## magnesium zinc oxide (Mg2ZnO3) (Cc)
DD-r2SCANH results
calculated smallest direct gap: 5.806 eV

## Hg3 S1 Se3 Te2 Zn3 (Cm)
PET-OMat-S (machine-learned potential) results
bulk modulus: 44 GPa

## gallium aluminum nitride (GaAl3N4) (C2/m), at a pressure of 4 GPa
LDA results
calculated band gap: 3.13 eV
expt.: GaAl3N4 (alloy, P63mc): band gap = 5.2 eV (film, doped, 295 K, photoluminescence)

## CuAu2NiIn (P3m1), on the lattice of CuAu2AgIn
r2SCAN results
lowest optical phonon at the zone centre (negative if imaginary): 42.31 cm⁻¹

## Ge1 Si2 Sn1 (R3m), biaxial ε∥ = +0.8%, (0001) plane
r2SCAN results
strain normal to the (0001) plane: -0.324 %

## Cu2 Mg1 S2 Se2 Sn1 (C2)
r2SCAN results
hole mass (harmonic mean over directions): 0.303 m_e

## Ir-Rh-Pt compound IrRhPt10 (I4/mmm), at a pressure of 3 GPa
SG4 results
density of states within about 0.4 eV of the Fermi level: 1.441 states/eV per atom

## Fe-Co-Sn compound Fe2CoSn (F-43m)
PBEsol results
lowest optical phonon at the zone centre (negative if imaginary): 179.5 cm⁻¹